Computed values

Calculations on CaNd2Te4 [R-3m] with DFT-PBE yield a mean atomic volume of 37.8 Å^3/atom. With DFT-r2SCAN, we obtain for VW3C3 [P3m1] a mean atomic volume of 10.9 Å^3/atom. Calculations on CdS2O7 [P1] with r2SCANh yield a mean atomic volume of 14.1 Å^3/atom. With DFT-PBE, we obtain for HoSbTe [P4/nmm] a mean atomic volume of 28.1 Å^3/atom. Calculations on Sr9FeO10 [Pmmm] with r2SCAN+U yield a mean atomic volume of 16.6 Å^3/atom. With r2SCAN+U, we obtain for YNiO3 [C2/m] a mean atomic volume of 10.6 Å^3/atom. With r2SCAN+rVV10, we obtain for Yb2MgI6 [P-31m] a mean atomic volume of 37.8 Å^3/atom. Calculations on AsSeS [P3121] with DFT-r2SCAN yield a mean atomic volume of 30.1 Å^3/atom. With DFT-r2SCAN, we obtain for TiNi3 [P63/mmc] (spin polarisation off) a mean atomic volume of 11.4 Å^3/atom. Calculations on Sr2ScNbO6 [Fm-3m] with r2SCANh yield a mean atomic volume of 13.2 Å^3/atom. Calculations on KNaSnSb2 [I-4m2] with HSEsol yield a mean atomic volume of 31.9 Å^3/atom. With DFT-r2SCAN, we obtain for TiNi [P-3] a mean atomic volume of 13.3 Å^3/atom. In the lab, it shows a volume of 13.66 Å³/atom (diffraction). With DFT-r2SCAN, we obtain for Ba2ThZrO6 [C2/m] a mean atomic volume of 16.5 Å^3/atom. Calculations on SrMoO4 [I41/amd] with DFT-r2SCAN yield a mean atomic volume of 16.8 Å^3/atom. Measurements on SrMoO4 (I41/a) find a volume of 14.71 Å³/atom (diffraction). With DFT-r2SCAN, we obtain for Yb2In [Pnma] a mean atomic volume of 29.1 Å^3/atom. Calculations on La2PtSi3 [Imm2] with DFT-r2SCAN yield a mean atomic volume of 21.9 Å^3/atom. Calculations on Tm3Pt [Pm-3m] with DFT-PBE yield a mean atomic volume of 23.9 Å^3/atom. With r2SCAN+rVV10, we obtain for Rb2KAlP2 [Ibam] a mean atomic volume of 29.7 Å^3/atom. With DFT-PBE, we obtain for Ca2AuAs [Fm-3m] a mean atomic volume of 24.0 Å^3/atom. With DFT-r2SCAN, we obtain for SrFe2S3 [Pm] a mean atomic volume of 21.8 Å^3/atom. With DFT-r2SCAN, we obtain for V(OH)F [Pmn21] a mean atomic volume of 9.4 Å^3/atom. With r2SCAN+U, we obtain for NiSn(BO3)2 [R-3] a mean atomic volume of 9.5 Å^3/atom. With r2SCAN+rVV10, we obtain for Ta2CN2 [R-3m] a mean atomic volume of 12.5 Å^3/atom. Calculations on CsMgAlF6 [Imma] with r2SCAN0 yield a mean atomic volume of 13.9 Å^3/atom. With DFT-r2SCAN, we obtain for Lu6MnPb2 [P-62m] a mean atomic volume of 26.5 Å^3/atom. With r2SCAN+rVV10, we obtain for Au3TaS4 [R3] a mean atomic volume of 22.8 Å^3/atom. Calculations on CrV2O3 [P4/mmm] (no spin) with DFT-PBE yield a mean atomic volume of 9.8 Å^3/atom. Calculations on Li3Cr3S4I4 [R3m] with DFT-r2SCAN yield a mean atomic volume of 23.9 Å^3/atom. With DFT-r2SCAN, we obtain for La2CuO3F2 [Cccm] a mean atomic volume of 13.2 Å^3/atom. With DFT-PBE, we obtain for Ta3W2Ge3B [P63/mcm] a mean atomic volume of 14.9 Å^3/atom. With DFT-r2SCAN, we obtain for KZnGe [P63/mmc] a mean atomic volume of 27.6 Å^3/atom. With DFT-r2SCAN, we obtain for Li2S2 [Pnma] a mean atomic volume of 19.9 Å^3/atom.